- InSb: SCAN volume 35 Å³ per atom [measured: volume = 34.12 Å³/atom (diffraction)]
- GaSn (Imm2), +1% isotropic strain within the (001) plane: DFT (PBE) first-shell Ga bond distance (max.) 3.309 angstrom, strain perpendicular to the (001) plane -0.999 %
- BeCd<sub>4</sub>Se<sub>2</sub>Te<sub>3</sub> (Cm), uniaxial ε_[001] = +2%, ε<sub>⊥</sub> = 0: r2SCAN meta-GGA energy relative to the unstrained structure 1.989 meV/atom, axial stress under uniaxial loading (tensile positive) 1.250 GPa
- ordered In<sub>0.5</sub>Al<sub>0.5</sub>N (P3m1), +1% isotropic strain within the (11-20) plane: DFT (PBEsol) (remark: without LO-TO splitting) highest phonon wavenumber at q = 0 (without LO–TO splitting) 691 1/cm
- VSn3S6Se2 (P2/m), -1.6% biaxial strain in the (001) plane: PBE+D3(BJ) volume 22 Å³ per atom
- rock salt CHf, (001)-plane biaxial strain: +1%, cell clamped out of plane: DFT (PBE) mean density of states in a window of roughly ±0.2 eV centred on E<sub>F</sub> 0.137 states/eV per atom, energy relative to the unstrained structure 4.610 meV/atom, average in-plane stress (tensile positive) 5.739 GPa
- CaNi<sub>2</sub>Se<sub>4</sub> (Fd-3m): DFT (PBEsol) mean density of states in a window of roughly ±0.4 eV centred on E<sub>F</sub> 0.798 states/eV per atom, spin polarization around the Fermi energy 14.53 %, maximum spin magnetic moment on a single atom 0.309 Bohr magnetons
- ordered Cd<sub>0.75</sub>Zn<sub>0.25</sub>Te (Cm), -3% isotropic strain within the (001) plane: DFT-LDA volume 31 Å³ per atom
- ordered PtS<sub>0.5</sub>Se<sub>1.5</sub> (P2/m), uniaxial ε_[010] = -4.5%, ε<sub>⊥</sub> = 0: PBE+D3(BJ) avg. NN distance r<sub>NN</sub> 2.441 angstrom, shortest bond length from S to its first coordination sphere 2.390 angstrom, first-shell S bond distance (max.) 2.408 angstrom
- tetragonal OSZr: DFT (PBEsol) effective mass of electrons 0.42 m_e
- BrHg<sub>2</sub>P (R3m): DFT (PBEsol) mass density 7.270 g/cm³, avg. NN distance r<sub>NN</sub> 2.556 angstrom, a 4.300 angstrom, lattice parameter c 21.92 angstrom, average Br-site bond length (4 nearest neighbors) 2.969 angstrom
- cubic diamond (C), at 12 gigapascals: GFN1-xTB (tight binding) volume 5 Å³ per atom [measured: C (Fd-3m) at ambient pressure: volume = 5.67 Å³/atom (323 K, diffraction)]
- MoN<sub>2</sub>Ru (P3m1): r2SCAN meta-GGA mean density of states in a window of roughly ±0.2 eV centred on E<sub>F</sub> 0.569 states/eV per atom
- ordered InGa<sub>0.5</sub>Al<sub>0.5</sub>O<sub>3</sub> (R3): DFT (PBEsol) a 5.209 angstrom, lattice parameter c 13.59 angstrom, mass density 6.588 g/cm³, avg. NN distance r<sub>NN</sub> 1.958 angstrom, shortest bond length from O to its first coordination sphere 1.893 angstrom, first-shell O bond distance (max.) 2.272 angstrom
- InLiO<sub>2</sub> (P3m1), in the unit cell of LiGaO<sub>2</sub>: HSE06@PBE theoretical direct gap E<sub>g</sub>,dir 1.945 eV
- Sc2AuZnGe2 (Pmm2): DFT (PBE) mean density of states in a window of roughly ±0.2 eV centred on E<sub>F</sub> 0.443 states/eV per atom